DFT results

PBE gives Ni3Re4O12 [Im-3, #204] an atomic volume of 10.6 Å^3/atom. r2SCAN gives Sr2BiH [P4/nmm, #129] an atomic volume of 28.3 Å^3/atom. r2SCAN+rVV10 gives PbPtCl6 [R-3, #148] an atomic volume of 25.1 Å^3/atom. PBE gives Mg2AgAlGe2 [P-4m2, #115] an atomic volume of 19.4 Å^3/atom. r2SCAN+U predicts that Li11Ni4Te3O19 [P1] has an atomic volume of 9.4 Å^3/atom. r2SCAN+rVV10 gives SrI2 [Pnma, #62] an atomic volume of 45.9 Å^3/atom. In experiments on it, the volume is 42.38 Å³/atom (diffraction). r2SCAN predicts that Fe(OH)2F [C2221, #20] has an atomic volume of 10.6 Å^3/atom. r2SCAN gives CaIrF6 [R-3, #148] an atomic volume of 14.9 Å^3/atom. r2SCAN+rVV10 predicts that YScS3 [Pnma, #62] has an atomic volume of 21.1 Å^3/atom. r2SCAN gives ThMnSiO [P4/nmm, #129] an atomic volume of 17.3 Å^3/atom. r2SCAN predicts that NaTl2Pb [Fm-3m, #225] has an atomic volume of 29.1 Å^3/atom. r2SCAN+rVV10 gives Na2B3O [Cmmm, #65] an atomic volume of 12.3 Å^3/atom.